DFT results

* Al2Ga2N3As in Pm, No. 6: HSE06 (remark: doubtful) computed band gap 0.28 eV
* Cs3RbPb4Br12 in Pm: r2SCAN computed band gap 3.26 eV
* Zn2AgAu2Ca in P-3m1, No. 164: BEEF-vdW computed band gap 0.00 eV
* Sn2CdI6 in C2/m, No. 12, +1% uniaxial strain along [100], other dimensions held: LDA computed band gap 1.56 eV
* BiAsSe3 in R3m, at 2 GPa: HSE06+D3(BJ) computed band gap 0.43 eV
* PdRb2AsP in P21/m, No. 11: PBEsol computed band gap 0.84 eV
* InMg3 in P63/mmc, No. 194, on the lattice of Ti3In: HISS computed band gap 0.00 eV; vs measured: unstrained InMg3 (AuCu3 type, Pm-3m): band gap = 0 eV (a metal, no gap)
* half-Heusler BiPtSc: r2SCAN computed band gap 0.00 eV
* BiSr2F2 in I4/mmm, No. 139: GAM computed band gap 0.00 eV
* platinum disulfide in P63mc, No. 186: DD-PBE0 computed band gap 1.31 eV; vs measured: PtS2 (P-3m1): band gap = 0.7 eV (powder, quoted from Hulliger)
* Ga3AlCaO7 in P1, No. 1, +2% uniaxial strain along [010]: DD-RSH-CAM computed band gap 6.96 eV
* LaGe2 in R-3m: HSE06 computed band gap 0.00 eV; vs measured: LaGe2 (ThSi2 type (tI12), I41/amd): band gap = 0 eV (a metal, no gap)
* In2ZnGeN4 in I-42m, No. 121: LDA computed band gap 0.64 eV
* Bi2AgK2Rb3 in R-3m, No. 166: r2SCAN computed band gap 0.68 eV
* PdMg2O4 in Cmmm, No. 65: HSE06 computed band gap 3.54 eV
* GaAl3S4Te2 in Cm, No. 8: HISS computed band gap 1.17 eV
* Al2CuPtIr2 in C2, No. 5: r2SCAN+rVV10 computed band gap 0.00 eV
* AgCa2O6I in R3, No. 146, +1.5% uniaxial strain along [1-100]: GW (G₀W₀@HSE06) computed band gap 3.93 eV
* SrCa2SSe2 in Immm, -3.6% biaxial strain in the (001) plane, other dimensions held: DD-RSH-CAM+SOC computed band gap 3.23 eV
* In2Sc4Y2PN in I4/mmm, No. 139: LDA computed band gap 0.00 eV
* MgLi2Cl4 in Cmmm, No. 65: HSE06 computed band gap 7.30 eV
* TiZr5O6 in P-6, No. 174: rSCAN computed band gap 0.00 eV
* NbTl2FrS4 in I-42m, No. 121, +0.8% uniaxial strain along [110]: rev-vdW-DF2 computed band gap 2.51 eV
* PdCa2N2 in I4/mmm, No. 139: r2SCAN computed band gap 0.00 eV
* AgCuB2Se4 in P-1, No. 2: PBEsol computed band gap 0.00 eV
* magnesium telluride in P-3m1, No. 164: r2SCAN+D3(BJ) computed band gap 2.53 eV; vs measured: MgTe (phase not stated): band gap = 3.5 eV (approximate value)
* Mo4Ta in I4/m, No. 87, +3.6% biaxial strain in the (001) plane: AM05 computed band gap 0.00 eV
* Cu2GeSTe2 in Imm2, No. 44, -1.5% uniaxial strain along [001]: r2SCAN computed band gap 0.00 eV
* hexagonal-diamond germanium: r2SCAN-L computed band gap 0.00 eV
* AlGa3SbAs3 in Pm, No. 6: HSE06 computed band gap 0.92 eV
* Al3GaN3Sb in Amm2, No. 38: HSE06 computed band gap 0.00 eV
* Zn3Cd in Pm-3m: optB88-vdW computed band gap 0.00 eV